Calculated properties

CoNiGe4 in R-3m, +0.5% uniaxial strain along [0001]
functional: PBEsol
volume: 14.8 Å³/atom

GeSi2 in Cm
functional: HSE06@PBE
computed band gap: 1.04 eV

ordered W0.5Mo0.5Se2 in P-6m2, +2% biaxial strain in the (0001) plane, other dimensions held
functional: rev-vdW-DF2
hole mass (harmonic mean over directions): 0.870 m_e
energy relative to the unstrained cell: 10.73 meV/atom
mean in-plane stress, positive in tension: 4.128 GPa

ordered Hf0.25Ti0.75O2 in Cm
functional: PBEsol
volume: 12.5 Å³/atom

Sn4NF4Cl in Cm
functional: LDA
hole mass (harmonic mean over directions): 0.516 m_e

MgGeN2 in R3m, at 5 GPa
functional: HSE06
computed band gap: 1.56 eV
observed: MgGeN2 (Pna21): band gap 4.28 eV (film, optical transmittance)

K6Mn2O5 in P42/mnm
functional: PBE+U
largest spin moment on one atom: 4.400 μB

AlYSc2O6 in R32
functional: r2SCAN
hole mass (harmonic mean over directions): 0.820 m_e